formula & space group & method & remark & result & experimental value \\
\hline
SrMnO$_3$ & Pm-3m, No. 221 & r2SCAN+U & - & largest atomic moment 2.51 μB; magnetisation 0.00 T; lead of parallel spins over the best other order -68 meV per magnetic atom & ordered moment 2.6 μB (for Mn, 77 K, neutron diffraction) \\
Li11Fe2N7 & P1 & r2SCAN & - & largest atomic moment 1.55 μB; magnetisation 0.00 T; lead of parallel spins over the best other order -16 meV per magnetic atom & - \\
MnF$_2$ & Fm-3m, No. 225 & HSE06+D3 & - & largest atomic moment 4.40 μB; magnetisation 0.00 T; lead of parallel spins over the best other order -10 meV per magnetic atom & MnF2 (rutile, P42/mnm): ordered moment 5 μB (for Mn) \\
Co$_3$Ge & P6$_3$/mmc, No. 194 & r2SCAN & the magnetic order is undecided & largest atomic moment 1.56 μB; magnetisation 1.13 T; size of the spin polarisation at Fermi level 52 %; lead of parallel spins over the best other order 1 meV per magnetic atom & - \\
TaVCo & Cmcm, No. 63 & r2SCAN & - & largest atomic moment 0.48 μB; magnetisation 0.00 T; size of the spin polarisation at Fermi level 0.0 %; lead of parallel spins over the best other order 0.0 meV per magnetic atom & - \\
CsCuNpS$_3$ & Cmcm, No. 63 & r2SCAN & - & largest atomic moment 2.98 μB; magnetisation 0.22 T & - \\
CaMo$_3$N$_6$ & P6$_3$/mcm, No. 193 & r2SCAN+rVV10 & - & largest atomic moment 0.19 μB; magnetisation 0.15 T; size of the spin polarisation at Fermi level 61 %; lead of parallel spins over the best other order 6 meV per magnetic atom & - \\
EuBeSiS$_4$ & I222, No. 23 & r2SCAN+rVV10 & - & largest atomic moment 6.88 μB; magnetisation 0.56 T; lead of parallel spins over the best other order 2 meV per magnetic atom & - \\
HfCo$_6$ & P-6m2, No. 187 & r2SCAN & - & largest atomic moment 1.88 μB; magnetisation 1.35 T; size of the spin polarisation at Fermi level 41 %; lead of parallel spins over the best other order 98.3 meV per magnetic atom & - \\
ReTiPb$_2$O$_6$ & I4/m, tetragonal & r2SCAN & - & largest atomic moment 1.21 μB; magnetisation 0.00 T; lead of parallel spins over the best other order -175 meV per magnetic atom & - \\
Mn$_4$CoSb$_4$ & P-6m2, No. 187 & r2SCAN & - & largest atomic moment 3.95 μB; magnetisation 1.05 T; size of the spin polarisation at Fermi level 8 %; lead of parallel spins over the best other order 17 meV per magnetic atom & - \\
Sr$_2$NiTaO$_6$ & I4/m, No. 87 & r2SCAN+U & the magnetic order is undecided & largest atomic moment 1.23 μB; magnetisation 0.10 T; size of the spin polarisation at Fermi level 100 %; lead of parallel spins over the best other order 0.0 meV per magnetic atom & - \\
Fe$_3$Ni$_4$As$_4$ & P-43m, No. 215 & r2SCAN & - & largest atomic moment 3.21 μB; magnetisation 0.84 T; size of the spin polarisation at Fermi level 99 %; lead of parallel spins over the best other order 36 meV per magnetic atom & - \\
PdTiF6 & R-3 & HSE06 & - & largest atomic moment 1.51 μB; magnetisation 0.00 T; lead of parallel spins over the best other order -7 meV per magnetic atom & - \\
spinel CoFe$_2$O$_4$ & Fd-3m, No. 227 & HSE06 & - & largest atomic moment 4.04 μB; magnetisation 1.09 T & saturation magnetisation 0.534 T (spinel, 298 K) \\
YMnSi & I4/mmm, No. 139 & r2SCAN & - & largest atomic moment 3.65 μB; magnetisation 0.00 T; size of the spin polarisation at Fermi level 0.0 %; lead of parallel spins over the best other order -85.1 meV per magnetic atom & - \\
CaLa3V4O12 & Pm & r2SCAN & - & largest atomic moment 1.29 μB; magnetisation 0.00 T; size of the spin polarisation at Fermi level 0.0 %; lead of parallel spins over the best other order -21 meV per magnetic atom & - \\
USiB & Pnma & r2SCAN & - & largest atomic moment 1.95 μB; magnetisation 0.00 T; size of the spin polarisation at Fermi level 0.0 %; lead of parallel spins over the best other order -12 meV per magnetic atom & - \\
Bi$_2$IrLu$_5$ & I4/mcm, tetragonal & r2SCAN & - & largest atomic moment 0.23 μB; magnetisation 0.00 T; size of the spin polarisation at Fermi level 0.0 %; lead of parallel spins over the best other order -42 meV per magnetic atom & - \\
FeCrBr$_4$ & Fdd2, No. 43 & r2SCAN+U+rVV10 & - & largest atomic moment 3.61 μB; magnetisation 0.00 T; lead of parallel spins over the best other order -17 meV per magnetic atom & - \\
U$_3$Pt$_7$ & I4/mmm, No. 139 & r2SCAN & - & largest atomic moment 1.93 μB; magnetisation 0.00 T; size of the spin polarisation at Fermi level 0.0 %; lead of parallel spins over the best other order -36 meV per magnetic atom & - \\
Na$_2$NiRhO$_6$ & C2/c, No. 15 & r2SCAN+U & - & largest atomic moment 0.99 μB; magnetisation 0.00 T; lead of parallel spins over the best other order -30.5 meV per magnetic atom & - \\
Rb9V2P4F5 & Cmme & r2SCAN & the magnetic order is undecided & largest atomic moment 1.11 μB; magnetisation 0.04 T; size of the spin polarisation at Fermi level 100 %; lead of parallel spins over the best other order 0.0 meV per magnetic atom & - \\
Na$_2$CrN$_2$ & I2$_1$2$_1$2$_1$, No. 24 & r2SCAN+rVV10 & - & largest atomic moment 1.70 μB; magnetisation 0.37 T; size of the spin polarisation at Fermi level 100 %; lead of parallel spins over the best other order 35 meV per magnetic atom & - \\